Computed values

Task: estimate the r2SCAN meta-GGA result for Na3Fe5O8 (P-4, no. 81).
Answer: largest site-resolved magnetic moment 3.53 μ_B, saturation magnetisation μ_0M_s 0.17 T and energy of the lowest non-ferromagnetic order relative to the ferromagnetic state -287 meV per magnetic atom

Q: What does r2SCAN meta-GGA give for TcO(SO4)·H2O (P-1, no. 2)?
A: The largest site-resolved magnetic moment is 1.48 μ_B, the saturation magnetisation μ_0M_s is 0.00 T and the energy of the lowest non-ferromagnetic order relative to the ferromagnetic state is -100 meV per magnetic atom.

Q: What does DFT (PBEsol) give for RbMn2AsPo (I4mm, no. 107)?
A: The largest site-resolved magnetic moment is 3.46 μ_B, the saturation magnetisation μ_0M_s is 0.00 T and the energy of the lowest non-ferromagnetic order relative to the ferromagnetic state is -316 meV per magnetic atom.

Q: What does r2SCAN+U give for ZnFe4GaO8 (R3m, no. 160)?
A: The largest site-resolved magnetic moment is 3.97 μ_B and the saturation magnetisation μ_0M_s is 0.00 T.

Q: What does DFT (PBE) give for Sr2Cu3O4Br2 (I4/mmm, no. 139)?
A: The largest site-resolved magnetic moment is 0.51 μ_B, the saturation magnetisation μ_0M_s is 0.00 T, the absolute spin polarisation at the Fermi level is 0.0 % and the energy of the lowest non-ferromagnetic order relative to the ferromagnetic state is -10 meV per magnetic atom.

Task: estimate the HSE06 hybrid DFT result for TiTc2O6 (P-31m, no. 162).
Answer: largest site-resolved magnetic moment 1.55 μ_B and saturation magnetisation μ_0M_s 0.00 T

Q: What does r2SCAN meta-GGA give for CsMnCrSe2 (Cccm)?
A: The largest site-resolved magnetic moment is 4.04 μ_B, the saturation magnetisation μ_0M_s is 0.00 T and the energy of the lowest non-ferromagnetic order relative to the ferromagnetic state is -492 meV per magnetic atom.

Q: What does r2SCAN meta-GGA give for antiperovskite Ca3PbN?
A: The largest site-resolved magnetic moment is 0.20 μ_B, the saturation magnetisation μ_0M_s is 0.05 T, the absolute spin polarisation at the Fermi level is 35 % and the energy of the lowest non-ferromagnetic order relative to the ferromagnetic state is 10 meV per magnetic atom.

Task: estimate the r2SCAN meta-GGA result for ThFeCo2Ni2 (Cmmm).
Answer: largest site-resolved magnetic moment 2.83 μ_B, saturation magnetisation μ_0M_s 0.00 T, absolute spin polarisation at the Fermi level 0.0 % and energy of the lowest non-ferromagnetic order relative to the ferromagnetic state -8 meV per magnetic atom

Q: What does r2SCAN meta-GGA give for Rb2CuF6 (I4/mmm, no. 139) (remark: the magnetic order is undecided)?
A: The largest site-resolved magnetic moment is 0.52 μ_B, the saturation magnetisation μ_0M_s is 0.08 T and the energy of the lowest non-ferromagnetic order relative to the ferromagnetic state is 0.0 meV per magnetic atom.

Q: What does r2SCAN meta-GGA give for CoTcSb2O6 (R3, no. 146)?
A: The largest site-resolved magnetic moment is 2.58 μ_B, the saturation magnetisation μ_0M_s is 0.00 T and the energy of the lowest non-ferromagnetic order relative to the ferromagnetic state is -2.4 meV per magnetic atom.

Q: What does r2SCAN+rVV10 give for RbNi4O8 (C2/m) (remark: the magnetic order is undecided)?
A: The largest site-resolved magnetic moment is 0.79 μ_B, the saturation magnetisation μ_0M_s is 0.06 T, the absolute spin polarisation at the Fermi level is 28 % and the energy of the lowest non-ferromagnetic order relative to the ferromagnetic state is 2 meV per magnetic atom.

Q: What does r2SCAN meta-GGA give for TiFe2Co5 (I4/mmm, no. 139)?
A: The largest site-resolved magnetic moment is 3.04 μ_B, the saturation magnetisation μ_0M_s is 1.69 T, the absolute spin polarisation at the Fermi level is 74 % and the energy of the lowest non-ferromagnetic order relative to the ferromagnetic state is 133.2 meV per magnetic atom.

Q: What does DFT (PBE) give for GdPt4In (F-43m, no. 216)?
A: The largest site-resolved magnetic moment is 6.92 μ_B, the saturation magnetisation μ_0M_s is 0.00 T, the absolute spin polarisation at the Fermi level is 0.0 % and the energy of the lowest non-ferromagnetic order relative to the ferromagnetic state is -2 meV per magnetic atom.

Q: What does r2SCAN meta-GGA give for plutonium sesquioxide (P-3m1, no. 164) (remark: the magnetic order is undecided)?
A: The largest site-resolved magnetic moment is 4.28 μ_B, the saturation magnetisation μ_0M_s is 0.00 T and the energy of the lowest non-ferromagnetic order relative to the ferromagnetic state is 0.0 meV per magnetic atom.
In the lab, it shows an ordered moment of 0.85 μB (β, hexagonal La2O3 type, for Pu).

Q: What does r2SCAN meta-GGA give for Sc3Co2Al4 (P-6)?
A: The largest site-resolved magnetic moment is 0.92 μ_B, the saturation magnetisation μ_0M_s is 0.05 T, the absolute spin polarisation at the Fermi level is 9 % and the energy of the lowest non-ferromagnetic order relative to the ferromagnetic state is -17 meV per magnetic atom.

Q: What does HSE06 hybrid DFT give for Rb2NaCuCl6 (Fm-3m)?
A: The largest site-resolved magnetic moment is 0.87 μ_B, the saturation magnetisation μ_0M_s is 0.00 T and the energy of the lowest non-ferromagnetic order relative to the ferromagnetic state is -15 meV per magnetic atom.

Q: What does r2SCAN+U give for lead manganese tungstate (R3, no. 146)?
A: The largest site-resolved magnetic moment is 4.17 μ_B, the saturation magnetisation μ_0M_s is 0.00 T and the energy of the lowest non-ferromagnetic order relative to the ferromagnetic state is -5 meV per magnetic atom.

Q: What does r2SCAN meta-GGA give for LuCoH3 (Cmcm, no. 63)?
A: The largest site-resolved magnetic moment is 0.98 μ_B, the saturation magnetisation μ_0M_s is 0.00 T and the energy of the lowest non-ferromagnetic order relative to the ferromagnetic state is -108 meV per magnetic atom.

Q: What does r2SCAN+U give for CuMnF4 (P1, no. 1)?
A: The largest site-resolved magnetic moment is 4.19 μ_B, the saturation magnetisation μ_0M_s is 0.62 T and the energy of the lowest non-ferromagnetic order relative to the ferromagnetic state is -50 meV per magnetic atom.

Q: What does r2SCAN+rVV10 give for BaMn2Bi2 (Pnma)?
A: The largest site-resolved magnetic moment is 4.26 μ_B, the saturation magnetisation μ_0M_s is 0.00 T and the energy of the lowest non-ferromagnetic order relative to the ferromagnetic state is -196 meV per magnetic atom.
As measured, BaMn2Bi2 (I4/mmm) has an ordered moment of 3.83 μB (for Mn, at 4 K, by neutron diffraction, on a single crystal).

Task: estimate the r2SCAN meta-GGA result for CdI2-type cobalt dioxide.
Answer: largest site-resolved magnetic moment 0.87 μ_B and saturation magnetisation μ_0M_s 0.00 T

Q: What does r2SCAN meta-GGA give for RbFe3Ni2As2 (R-3m, no. 166)?
A: The largest site-resolved magnetic moment is 3.10 μ_B, the saturation magnetisation μ_0M_s is 0.80 T, the absolute spin polarisation at the Fermi level is 25 % and the energy of the lowest non-ferromagnetic order relative to the ferromagnetic state is 0.0 meV per magnetic atom.

Q: What does r2SCAN+U give for Na2Cr3Si2O8 (P4, no. 75) (remark: the magnetic order is undecided)?
A: The largest site-resolved magnetic moment is 3.14 μ_B, the saturation magnetisation μ_0M_s is 0.25 T and the energy of the lowest non-ferromagnetic order relative to the ferromagnetic state is -170 meV per magnetic atom.

Task: estimate the r2SCAN+rVV10 result for BaCuSi2O6 (P4/mmm).
Answer: largest site-resolved magnetic moment 0.67 μ_B, saturation magnetisation μ_0M_s 0.00 T and energy of the lowest non-ferromagnetic order relative to the ferromagnetic state -8 meV per magnetic atom

Q: What does r2SCAN+U give for Ca4FeO5 (R-3m) (remark: the magnetic order is undecided)?
A: The largest site-resolved magnetic moment is 3.56 μ_B and the energy of the lowest non-ferromagnetic order relative to the ferromagnetic state is -0.2 meV per magnetic atom.

Task: estimate the r2SCAN meta-GGA result for MgRhF6 (R-3, no. 148).
Answer: largest site-resolved magnetic moment 0.58 μ_B, saturation magnetisation μ_0M_s 0.12 T and energy of the lowest non-ferromagnetic order relative to the ferromagnetic state 0.0 meV per magnetic atom

Task: estimate the DFT (PBE) result for TaVMn (Imma, no. 74).
Answer: largest site-resolved magnetic moment 0.83 μ_B, saturation magnetisation μ_0M_s 0.00 T, absolute spin polarisation at the Fermi level 0.0 % and energy of the lowest non-ferromagnetic order relative to the ferromagnetic state -6 meV per magnetic atom

Task: estimate the r2SCAN meta-GGA result for EuGa2 (Cmmm, no. 65).
Answer: largest site-resolved magnetic moment 6.83 μ_B, saturation magnetisation μ_0M_s 1.23 T, absolute spin polarisation at the Fermi level 80 % and energy of the lowest non-ferromagnetic order relative to the ferromagnetic state 17 meV per magnetic atom

Q: What does r2SCAN meta-GGA give for NiTcSb2O6 (R3, no. 146)?
A: The largest site-resolved magnetic moment is 1.71 μ_B, the saturation magnetisation μ_0M_s is 0.00 T and the energy of the lowest non-ferromagnetic order relative to the ferromagnetic state is -3 meV per magnetic atom.

Task: estimate the r2SCAN meta-GGA result for KRuWO6 (P4/nmm, no. 129).
Answer: largest site-resolved magnetic moment 1.19 μ_B and saturation magnetisation μ_0M_s 0.00 T

Task: estimate the r2SCAN+U result for KCuMnO4 (P2_1/m, no. 11) (remark: the magnetic order is undecided).
Answer: largest site-resolved magnetic moment 2.61 μ_B, saturation magnetisation μ_0M_s 0.13 T and energy of the lowest non-ferromagnetic order relative to the ferromagnetic state -30 meV per magnetic atom